First-principles data

With PBEsol, we obtain for AgO6V2 (No. 2) (under an applied pressure of 6 GPa) a unit-cell parameter a of 3.560 Å, a unit cell dimension b of 4.919 Å, a lattice parameter c of 6.467 Å, a crystallographic density D_x of 5.211 g/cm³, a mean nearest-neighbor separation of 1.762 Å and a shortest O nearest-neighbour distance of 1.671 Å.
With r2SCAN+rVV10, we obtain for C20H14MnO10 (No. 2) a unit-cell parameter a of 6.566 Å, a unit cell dimension b of 6.720 Å, a lattice parameter c of 10.33 Å, a crystallographic density D_x of 1.856 g/cm³ and a mean nearest-neighbor separation of 1.181 Å. Experimentally, it has a = 6.704, b = 6.98, c = 10.424 Å (single crystal, 293 K, single-crystal X-ray diffraction, on the paper's own axes).
Calculations on Fe11MnPd2Pt2 (No. 38) ((100) in-plane biaxial strain of -2.4%) with PBEsol yield a unit-cell parameter a of 3.928 Å, a unit cell dimension b of 14.56 Å, a lattice parameter c of 6.861 Å, a crystallographic density D_x of 10.77 g/cm³, a mean nearest-neighbor separation of 2.480 Å and a shortest Pd nearest-neighbour distance of 2.490 Å.
With HSE06+D3, we obtain for As3SbSe6 (No. 11) (-0.8% uniaxial strain parallel to [100]) a unit-cell parameter a of 11.49 Å, a unit cell dimension b of 3.789 Å, a lattice parameter c of 12.15 Å, a crystallographic density D_x of 5.382 g/cm³, a mean nearest-neighbor separation of 2.499 Å and a shortest Sb nearest-neighbour distance of 2.652 Å.
Calculations on MgPd2Zn (No. 225) with r2SCAN yield a unit-cell parameter a of 6.169 Å, a crystallographic density D_x of 8.558 g/cm³ and a mean nearest-neighbor separation of 2.671 Å.
Calculations on wolframite InNbO4 ((001) in-plane biaxial strain of +2%) with HSE06 yield a unit-cell parameter a of 4.944 Å, a unit cell dimension b of 5.906 Å, a lattice parameter c of 5.051 Å, a crystallographic density D_x of 6.120 g/cm³, a mean nearest-neighbor separation of 1.951 Å and a shortest O nearest-neighbour distance of 1.881 Å. When InNbO4 (P2/c) is measured, a = 4.836, b = 5.771, c = 5.144 Å (powder X-ray diffraction, on the paper's own axes).
Calculations on O20P4V3W (No. 3) with PBE+U yield a unit-cell parameter a of 6.219 Å, a unit cell dimension b of 4.507 Å, a lattice parameter c of 12.45 Å and a β (conventional cell) of 90.00 deg.
Calculations on C6H3F3 (No. 15) (under an applied pressure of 3 GPa) with r2SCAN+D3(BJ) yield a unit-cell parameter a of 7.596 Å, a unit cell dimension b of 10.53 Å, a lattice parameter c of 6.302 Å, a crystallographic density D_x of 2.005 g/cm³, a mean nearest-neighbor separation of 1.207 Å and a shortest H nearest-neighbour distance of 1.075 Å. As measured, C6H3F3 (C2/c) has a = 7.424, b = 11.59, c = 7.047 Å (single crystal, 233 K, single-crystal X-ray diffraction, on the paper's own axes).
With r2SCAN, we obtain for SbVZr (No. 139) a unit-cell parameter a of 4.027 Å, a lattice parameter c of 14.43 Å, a crystallographic density D_x of 7.489 g/cm³ and a mean nearest-neighbor separation of 2.800 Å.
Calculations on C9H6CrO3 (No. 11) (under an applied pressure of 1 GPa) with HSE06+D3 yield a unit-cell parameter a of 5.868 Å, a unit cell dimension b of 10.68 Å, a lattice parameter c of 6.379 Å, a crystallographic density D_x of 1.803 g/cm³, a mean nearest-neighbor separation of 1.143 Å and a shortest C nearest-neighbour distance of 1.078 Å. When C9H6CrO3 (P21/m) is measured, a = 6.023, b = 10.94, c = 6.517 Å (single crystal, 100 K, single-crystal X-ray diffraction, on the paper's own axes).
Calculations on C4SiTa2W (No. 156) ((0001) in-plane biaxial strain of +1.5%) with r2SCAN yield a unit-cell parameter a of 3.303 Å, a lattice parameter c of 11.09 Å, a crystallographic density D_x of 9.856 g/cm³, a mean nearest-neighbor separation of 1.987 Å, a shortest Si nearest-neighbour distance of 1.910 Å and a distance from silicon to the furthest atom in its first coordination sphere of 1.987 Å.
Calculations on PdAu (R-3m) with r2SCAN yield a unit-cell parameter a of 2.855 Å, a lattice parameter c of 13.80 Å, a crystallographic density D_x of 15.51 g/cm³, a mean nearest-neighbor separation of 2.830 Å, a shortest Au nearest-neighbour distance of 2.830 Å and a distance from gold to the furthest atom in its first coordination sphere of 2.855 Å.
Calculations on AuSr2Zn (No. 11) ((001) in-plane biaxial strain of -1.5%) with r2SCAN yield a unit-cell parameter a of 6.202 Å, a unit cell dimension b of 4.453 Å, a lattice parameter c of 9.117 Å, a crystallographic density D_x of 6.062 g/cm³, a mean nearest-neighbor separation of 2.979 Å and a shortest Zn nearest-neighbour distance of 2.650 Å.
With HSE06, we obtain for Na2Se2Sr (No. 164) ((11-20) in-plane biaxial strain of +1%) a unit-cell parameter a of 4.643 Å, a lattice parameter c of 7.603 Å, a crystallographic density D_x of 3.441 g/cm³, a mean nearest-neighbor separation of 2.933 Å, a shortest Se nearest-neighbour distance of 2.869 Å and a distance from selenium to the furthest atom in its first coordination sphere of 3.217 Å.
With r2SCAN, we obtain for Nb3VO8 (Pmmm) (-2.4% uniaxial strain along [100]) a unit-cell parameter a of 2.940 Å, a unit cell dimension b of 6.789 Å, a lattice parameter c of 6.867 Å, a crystallographic density D_x of 5.544 g/cm³, a mean nearest-neighbor separation of 1.994 Å and a shortest Nb nearest-neighbour distance of 1.982 Å.
Calculations on Ag2SSe3SiZn (No. 8) (Cm ordered phase, 67% dissimilar pairs) with HSE06 yield a unit-cell parameter a of 7.738 Å, a unit cell dimension b of 7.851 Å, a lattice parameter c of 7.282 Å, a crystallographic density D_x of 5.108 g/cm³ and a mean nearest-neighbor separation of 2.331 Å.
Calculations on Mo3Pt2W3 (No. 115) ((001) in-plane biaxial strain of +2.4%) with r2SCAN yield a unit-cell parameter a of 4.064 Å, a lattice parameter c of 7.651 Å, a crystallographic density D_x of 16.16 g/cm³, a mean nearest-neighbor separation of 2.790 Å, a shortest Mo nearest-neighbour distance of 2.789 Å and a distance from molybdenum to the furthest atom in its first coordination sphere of 2.874 Å.
With r2SCAN, we obtain for F6PtZn (No. 163) a unit-cell parameter a of 4.908 Å, a lattice parameter c of 9.300 Å, a crystallographic density D_x of 6.410 g/cm³ and a mean nearest-neighbor separation of 1.956 Å. Experiment gives F6PtZn (LiSbF6 type, R-3) a density of 6.31 g/cm³ (powder).
Calculations on RhSn2 (No. 62) with r2SCAN yield a unit-cell parameter a of 8.166 Å, a unit cell dimension b of 3.270 Å, a lattice parameter c of 9.076 Å, a crystallographic density D_x of 9.328 g/cm³, a mean nearest-neighbor separation of 2.736 Å and a shortest Sn nearest-neighbour distance of 2.720 Å. In the lab, RhSn2 (CoGe2 type) shows a density of 9.39 g/cm³ (low-temperature form).
With PBEsol, we obtain for CrV2CN2 (Fmmm) a unit-cell parameter a of 4.065 Å, a unit cell dimension b of 4.068 Å, a lattice parameter c of 12.35 Å, a crystallographic density D_x of 6.309 g/cm³ and a mean nearest-neighbor separation of 1.977 Å.
With r2SCAN, we obtain for Au2Ga2In (No. 194) (+3% uniaxial strain parallel to [0001]) a unit-cell parameter a of 4.179 Å, a lattice parameter c of 13.48 Å, a crystallographic density D_x of 10.56 g/cm³, a mean nearest-neighbor separation of 2.671 Å, a shortest Au nearest-neighbour distance of 2.626 Å and a distance from gold to the furthest atom in its first coordination sphere of 3.033 Å. Experimentally, unstrained Au2Ga2In (P63/mmc) has a = 4.21, c = 12.986 Å (single crystal, 293 K, single-crystal X-ray diffraction).
Calculations on hexagonal Laves phase Mn2Co3Ge (P63/mmc) (-1.5% biaxial strain in the (11-20) plane) with r2SCAN yield a unit-cell parameter a of 4.728 Å, a lattice parameter c of 7.676 Å, a crystallographic density D_x of 7.928 g/cm³, a mean nearest-neighbor separation of 2.441 Å, a shortest Mn nearest-neighbour distance of 2.736 Å and a distance from manganese to the furthest atom in its first coordination sphere of 2.958 Å. Measurements on unstrained Mn2Co3Ge (P63/mmc) find a = 4.803, c = 7.739 Å (X-ray diffraction).
Calculations on InGaAl2O6 (Cm) with r2SCAN yield a unit-cell parameter a of 11.68 Å, a unit cell dimension b of 3.010 Å, a lattice parameter c of 6.149 Å, a crystallographic density D_x of 5.332 g/cm³, a mean nearest-neighbor separation of 1.872 Å and a β (conventional cell) of 105.5 deg.
With r2SCAN+D3(BJ), we obtain for C7H4NiO2S7 (No. 15) (under an applied pressure of 4 GPa) a unit-cell parameter a of 11.12 Å, a unit cell dimension b of 15.52 Å, a lattice parameter c of 7.666 Å, a crystallographic density D_x of 2.526 g/cm³, a mean nearest-neighbor separation of 1.438 Å and a shortest H nearest-neighbour distance of 1.085 Å.